Simulation summary

With rigid-ion Morse (force field), we obtain for tetragonal ZrO2 ((100) in-plane biaxial strain of -3%) (remark: doubtful) an average volume per atom of 10.6 Å³ per atom. Experiment gives unstrained ZrO2 (P42/nmc) a volume of 11.16 Å³/atom (diffraction).
Calculations on zirconium platinum sulfide (ZrPtS4) (P2/m) (uniaxially strained by +3% along [001]) with PBE+D3(BJ) yield an average volume per atom of 20.0 Å³ per atom.
Calculations on 1T-TaSe2 with PBE+D3(BJ) yield an average volume per atom of 21.0 Å³ per atom. Experiment gives TaSe2 (P63/mmc) a volume of 21.58 Å³/atom (diffraction).
Calculations on the Hf-Ta-Re-Zn compound HfTaReZn (F-43m) with DFT (PBE) yield an average volume per atom of 17.1 Å³ per atom.
Calculations on silver arsenide (Ag3As) (P63/mmc) with rSCAN yield an average volume per atom of 18.9 Å³ per atom.
Calculations on enargite Cu3AsS4 ((001) in-plane biaxial strain of +1.5%) with PET-OMat-S (machine-learned potential) yield an average volume per atom of 19.0 Å³ per atom. Measurements on unstrained Cu3AsS4 (Pmn21) find a volume of 18.27 Å³/atom (diffraction).
Calculations on tin strontium hafnium oxide (SnSrHf2O6) (Pmm2) with DFT (PBE) yield an average volume per atom of 14.5 Å³ per atom.
With SevenNet-0 (machine-learned potential), we obtain for ilmenite TiFeO3 (R-3) (-1% uniaxial strain along [0001]) an average volume per atom of 10.9 Å³ per atom. Measurements on unstrained TiFeO3 (R-3) find a volume of 10.53 Å³/atom (diffraction).
Calculations on silver indium tin antimonide (Ag5InSnSb) (Pmm2) with DFT (PBEsol) yield an average volume per atom of 19.4 Å³ per atom.
Calculations on GeCdS2 (P4/mmm) with DFT-LDA yield an average volume per atom of 19.0 Å³ per atom.
With DFT (PBE), we obtain for niobium zirconium chromium nitride (NbZrCrN3) (I4mm) ((001) in-plane biaxial strain of +1%) an average volume per atom of 11.0 Å³ per atom.
With DFT (PBEsol), we obtain for silver zinc oxide (Ag2ZnO4) (I41/amd) an average volume per atom of 13.0 Å³ per atom.
Calculations on the Ni-Fe compound NiFe (P-6m2) with SevenNet-0 (machine-learned potential) yield an average volume per atom of 11.2 Å³ per atom. Experimentally, NiFe (P4/mmm) has a volume of 11.49 Å³/atom (diffraction).
With DFT (PBEsol), we obtain for Sr2RuSnO6 (P4/mmm) (at 5 GPa) (remark: doubtful) an average volume per atom of 12.3 Å³ per atom.
Calculations on tin germanide (SnGe) (P63mc) with DFT-LDA yield an average volume per atom of 28.1 Å³ per atom.
With DFT (PBE), we obtain for titanium oxide (TiO2) (Fd-3m) an average volume per atom of 24.7 Å³ per atom. Measurements on TiO2 (P42/mnm) find a volume of 10.41 Å³/atom (diffraction).